Computed values

PbCd5Se6 in R3 / HSE06 / computed widest DOS gap near the Fermi level EF 1.256 eV / computed energy gap between occupied and unoccupied states 1.256 eV
ordered In0.8Ga0.2P0.2As0.8 in Cm, neutral As vacancy (site 3 of 4), supercell of 30 atoms / r²SCAN+D3(BJ) / computed widest DOS gap near the Fermi level EF 0.818 eV / computed energy gap between occupied and unoccupied states 0.000 eV
ZnSiO3 (zinc metasilicate) in Pnma, In replacing Si, x_In = 25% / HSE06 / computed widest DOS gap near the Fermi level EF 2.360 eV / computed energy gap between occupied and unoccupied states 1.529 eV / M_tot per cell 1 Bohr magnetons / maximum local spin moment 0.438 Bohr magnetons
ordered Hf0.6Zr0.4S1.6Te0.4, Ti replacing Zr (next to 6 S) in a sheet, sublattice concentration 1/4 / HSE06 / computed widest DOS gap near the Fermi level EF 0.250 eV / computed energy gap between occupied and unoccupied states 0.250 eV
Ba2Ag2SeTeF2 in P4mm, neutral H at an interstitial site, supercell of 32 atoms / r²SCANh / computed widest DOS gap near the Fermi level EF 1.529 eV / computed energy gap between occupied and unoccupied states 1.529 eV / M_tot per cell 1 Bohr magnetons / maximum local spin moment 0.361 Bohr magnetons
Cd4STe3 in Pmm2, Sb substituting for Te (site 2 of 2), 1 in 12 / HSE06 / computed widest DOS gap near the Fermi level EF 1.074 eV / computed energy gap between occupied and unoccupied states 0.000 eV
LiAgAl2S4 in I-4, neutral Al vacancy (site 2 of 2), supercell of 32 atoms / r2SCAN / computed widest DOS gap near the Fermi level EF 3.279 eV / computed energy gap between occupied and unoccupied states 0.000 eV
Cs2TlTiCl6 in Fm-3m / HSE06 (remark: doubtful) / computed widest DOS gap near the Fermi level EF 2.643 eV
Ag2HPS4 in P1 / AM05 / computed widest DOS gap near the Fermi level EF 1.847 eV / computed energy gap between occupied and unoccupied states 1.847 eV
CsSiP2O7F in P21, Sb replacing P (site 2 of 2), sublattice concentration 1/8 / HSE06 / computed widest DOS gap near the Fermi level EF 5.391 eV / computed energy gap between occupied and unoccupied states 5.391 eV
SO3 (sulfur trioxide) in P21/c, H replacing O (site 1 of 3), sublattice concentration 1/24 / r2SCAN / computed widest DOS gap near the Fermi level EF 3.398 eV / computed energy gap between occupied and unoccupied states 1.580 eV
MgCdZn4O6 in Pm, In replacing Mg, sublattice concentration 1/4 / HSE06 / computed widest DOS gap near the Fermi level EF 1.813 eV / computed energy gap between occupied and unoccupied states 0.000 eV
Mg3Ti5BiO15 in P1, two solute atoms near each other / HISS / computed widest DOS gap near the Fermi level EF 2.773 eV / computed energy gap between occupied and unoccupied states 2.773 eV
β-tungsten trioxide in Pbcn, Mg replacing W, sublattice concentration 1/8 / r2SCAN (remark: doubtful: the run may have ended in a false, metastable or unconverged electronic or spin state) / computed widest DOS gap near the Fermi level EF 0.511 eV / computed energy gap between occupied and unoccupied states 0.451 eV [lab value: undoped WO3 (P21/c): band gap 2.8 eV (approximate)]
β-gallium(II) sulfide, Re replacing Ga, sublattice concentration 1/16 / DD-r²SCANH (remark: doubtful: the moment doesn't fit the electron count, so bands are partly filled on this k-mesh) / computed widest DOS gap near the Fermi level EF 0.517 eV / computed energy gap between occupied and unoccupied states 0.000 eV / M_tot per cell 1.5 Bohr magnetons / maximum local spin moment 1.187 Bohr magnetons [lab value: undoped GaS (P63/mmc): band gap 2.5 eV]
ZnIn2Se4 in P-42m, Cl substituting for Se, 1 in 16 / vdW-DF2 / computed widest DOS gap near the Fermi level EF 0.751 eV / computed energy gap between occupied and unoccupied states 0.000 eV [lab value: undoped ZnIn2Se4 (defect chalcopyrite, I-4): band gap 1.82 eV (298 K)]
Ga4Al3P4As3 in Cm, neutral O at an interstitial site, supercell of 42 atoms / HSEsol / computed widest DOS gap near the Fermi level EF 2.087 eV / computed energy gap between occupied and unoccupied states 2.087 eV
chalcopyrite CuGaS2 in I-42d, Na substituting for Ga, 1 in 8 / ωB97X (remark: doubtful: the run may have ended in a false, metastable or unconverged electronic or spin state) / computed widest DOS gap near the Fermi level EF 2.823 eV / computed energy gap between occupied and unoccupied states 0.000 eV / M_tot per cell 0.250 Bohr magnetons / maximum local spin moment 0.075 Bohr magnetons [lab value: undoped CuGaS2 (chalcopyrite, I-42d): band gap 2.4 eV (direct)]
Mg3Cd3S5Te in Cm / DD-r²SCANH / computed widest DOS gap near the Fermi level EF 2.864 eV / computed energy gap between occupied and unoccupied states 2.864 eV
SiTe (silicon monotelluride) in Cmc21, S replacing Te, x_S = 4.17% / HSE06+D3 / computed widest DOS gap near the Fermi level EF 1.055 eV / computed energy gap between occupied and unoccupied states 1.055 eV [lab value: undoped SiTe (amorphous): optical gap 1.24 eV (mobility edge to mobility edge transition, pump-probe reflectivity)]
Ba2LaTaO6 in R-3, Ca replacing Ta, sublattice concentration 1/4 / MS1 / computed widest DOS gap near the Fermi level EF 3.046 eV / computed energy gap between occupied and unoccupied states 0.414 eV
3R-silver aluminate, Mo replacing Al, sublattice concentration 1/7 / PBEsol (remark: doubtful) / computed widest DOS gap near the Fermi level EF 1.232 eV [lab value: undoped AgAlO2 (R-3m): optical gap 3.6 eV (powder, diffuse reflectance)]
In7P3As4 in R3, Si replacing P, sublattice concentration 1/6 / HISS / computed widest DOS gap near the Fermi level EF 1.047 eV / computed energy gap between occupied and unoccupied states 0.000 eV
NaHg5S6 in P1, two solute atoms near each other / LDA / computed widest DOS gap near the Fermi level EF 0.756 eV / computed energy gap between occupied and unoccupied states 0.000 eV
beta-lithium orthotantalate in C2/c, Sn replacing Ta, sublattice concentration 1/4 / EV93 / computed widest DOS gap near the Fermi level EF 4.469 eV / computed energy gap between occupied and unoccupied states 0.000 eV [lab value: undoped Li3TaO4 (C2/c): smallest direct gap 4.85 eV (diffuse reflectance)]
high-pressure hexagonal lithium carbonate / DD-PBE0 / computed widest DOS gap near the Fermi level EF 8.160 eV / computed energy gap between occupied and unoccupied states 8.160 eV [lab value: Li2CO3 (C2/c): optical gap 7.5 eV (roughly, between 7.1 and 7.6 eV by the onset's assumed shape, at 295 K, by reflection electron energy loss spectroscopy)]
ordered Sc0.5Ga0.5N in C2/m, neutral N vacancy (next to 2 Ga and 4 Sc), supercell of 32 atoms / HSE06 / computed widest DOS gap near the Fermi level EF 1.118 eV / computed energy gap between occupied and unoccupied states 0.000 eV
kesterite-type Cu2ZnGeTe4, Nb replacing Ge, sublattice concentration 1/4 / HISS / computed widest DOS gap near the Fermi level EF 0.809 eV / computed energy gap between occupied and unoccupied states 0.809 eV / M_tot per cell 1 Bohr magnetons / maximum local spin moment 0.879 Bohr magnetons
AcScTeO6 in P312, neutral O vacancy, supercell of 27 atoms / LAK / computed widest DOS gap near the Fermi level EF 2.950 eV / computed energy gap between occupied and unoccupied states 2.950 eV
ordered In0.75Ga0.25P0.25As0.75 in P3m1 / HSE06 / computed widest DOS gap near the Fermi level EF 0.564 eV / computed energy gap between occupied and unoccupied states 0.564 eV
stannite-type Cu2HgSiTe4 / HSE06 / computed widest DOS gap near the Fermi level EF 0.904 eV / computed energy gap between occupied and unoccupied states 0.904 eV
orthorhombic AgCNS in Pnnm, Zn substituting for Ag, 1 in 8 / HSE06 / computed widest DOS gap near the Fermi level EF 2.783 eV / computed energy gap between occupied and unoccupied states 0.000 eV [lab value: AgCNS (C2/c): band gap 3.4 eV (powder, nanostructure, diffuse reflectance)]